* Li<sub>2</sub>W<sub>2</sub>O<sub>7</sub> (space group P-1), +1% biaxial strain in the (001) plane: optB88-vdW theoretical band gap E<sub>g</sub> 3.55 eV; vs experiment: unstrained Li2W2O7 (P-1): band gap = 4.03 eV (powder, UV-Vis diffuse reflectance)
* Cs2LiInBr6 (space group P4/mmm): MACE-MPA-0 (machine-learned potential) V/N 37.8 Å³/atom
* Pb2Sn4Se3Te3 (space group P2/m), -3.6% biaxial strain in the (001) plane, other dimensions held: DFT (LDA) strain energy 30.22 meV/atom, mean in-plane normal stress in the tension-positive convention -5.028 GPa
* TiFeTe4 (space group P2/m): r2SCAN+rVV10 density of states within about 0.4 eV of the Fermi energy 0.628 states/eV per atom, highest spin moment of any atom 2.740 Bohr magnetons
* Mg3ZnSe4 (space group R-3m): DFT-PBEsol θ<sub>D</sub>^el 358.8 K
* Ca<sub>6</sub>SnGeO<sub>2</sub> (space group P4/mmm): DFT (LDA) theoretical band gap E<sub>g</sub> 0.00 eV
* Ag3In (space group P-3m1), +2.4% biaxial strain in the (0001) plane: DFT (LDA) V/N 18.1 Å³/atom; vs experiment: unstrained Ag3In (Pm-3m): volume = 17.79 Å³/atom (diffraction)
* Mg2ZnO3 (space group I4/mmm), -0.75% biaxial strain in the (001) plane: DFT-HSE06 theoretical minimum direct band gap 5.211 eV
* InGa2P2As (space group P3m1): DFT-PBEsol harmonic mean of the directional hole effective masses 0.123 m0
* LaScO<sub>3</sub> (space group P3m1), at 4.5 GPa: DFT-r2SCAN volumetric change -3.368 %
* Ir<sub>3</sub>MnN (space group Pm-3m): PET-OMat-S (machine-learned potential) (remark: not the ground state) modulus of rigidity (Hill average) 75.09 GPa, VRH-averaged elastic modulus E 202.6 GPa, c<sub>11</sub> 343.1 GPa, c<sub>12</sub> 164.3 GPa, c<sub>44</sub> 66.82 GPa, Poisson's ratio (Hill) 0.349
* TaMoCo<sub>4</sub> (space group F-43m): DFT-PBE density of states within about 0.2 eV of the Fermi energy 1.716 states/eV per atom
* rocksalt InN: DFT-PBEsol modulus of rigidity (Hill average) 106.1 GPa, VRH-averaged elastic modulus E 266.7 GPa, c<sub>11</sub> 292.1 GPa, c<sub>12</sub> 127.4 GPa, c<sub>44</sub> 125.8 GPa, Poisson's ratio (Hill) 0.256
* Mg<sub>3</sub>Zn<sub>2</sub>O<sub>5</sub> (space group R-3m), +3% uniaxial strain along [0001], other dimensions held: DFT-PBE average electron effective mass 0.29 m0
* ZnGeO<sub>2</sub> (space group C2/m): HSE06@PBE theoretical band gap E<sub>g</sub> 2.45 eV
* HfZrO4 (space group I41/a): DFT-PBEsol theoretical minimum direct band gap 4.309 eV
* TiTaCo<sub>6</sub> (space group P4/mmm): DFT (LDA) density of states within about 0.2 eV of the Fermi energy 1.098 states/eV per atom
* BaSrHfPbO<sub>6</sub> (space group F-43m): DFT-PBE average electron effective mass 0.33 m0
* Sc3BPb (space group Pm-3m): DFT-PBEsol modulus of rigidity (Hill average) 70.69 GPa, VRH-averaged elastic modulus E 166.0 GPa, c<sub>11</sub> 199.6 GPa, c<sub>12</sub> 27.60 GPa, c<sub>44</sub> 61.98 GPa, Poisson's ratio (Hill) 0.174
* Sn<sub>2</sub>GeTe<sub>3</sub> (space group P-3m1), +2% biaxial strain in the (11-20) plane: DFT-PBE V/N 31.9 Å³/atom
* NbWSe4, sheet: DFT-PBEsol density of states within about 0.2 eV of the Fermi energy 0.590 states/eV per atom
* IrCu2In (space group R3m), at 2.5 GPa: PET-OMat-S (machine-learned potential) V/N 14.5 Å³/atom
* In<sub>2</sub>MnF<sub>4</sub> (space group I4/mmm): CHGNet 0.3.0 (machine-learned potential) K<sub>0</sub> 36 GPa
* Li<sub>2</sub>TlPb (space group Fm-3m): DFT-r2SCAN (remark: doubtful) density of states within about 0.2 eV of the Fermi energy 0.416 states/eV per atom, average electron speed at the Fermi level 11.01 10⁵ m/s
* VCoSi (space group F-43m), +3% biaxial strain in the (001) plane, other dimensions held: GW (G0W0@PBE) theoretical minimum direct band gap 1.475 eV
* Nb<sub>3</sub>CN<sub>2</sub> (space group Pmmn): PET-OMAD-S (machine-learned potential) wavenumber of the lowest-lying optical phonon at the Brillouin zone centre (negative if imaginary) -115.2 cm⁻¹
* Cd7Ge (space group P4/mmm): DFT-PBE density of states within about 0.2 eV of the Fermi energy 0.394 states/eV per atom
* Hf<sub>2</sub>TiS<sub>6</sub>, freestanding sheet, +0.5% biaxial strain in its plane: GLLB-SC theoretical band gap E<sub>g</sub> 1.40 eV
* TaGe (space group F-43m): DFT-r2SCAN density of states within about 0.2 eV of the Fermi energy 0.699 states/eV per atom, average electron speed at the Fermi level 4.242 10⁵ m/s
* Ag<sub>2</sub>Au<sub>2</sub>TeSe (space group Amm2): DFT-PBE formation enthalpy 0.00 eV per atom
* HfMoS<sub>4</sub> (space group C2/m): rev-vdW-DF2 formation enthalpy -1.16 eV per atom
* W3MoO12 (space group I4mm), +2.4% biaxial strain in the (001) plane, other dimensions held: SevenNet-l3i5 (machine-learned potential) strain energy 26.41 meV/atom, mean in-plane normal stress in the tension-positive convention 11.62 GPa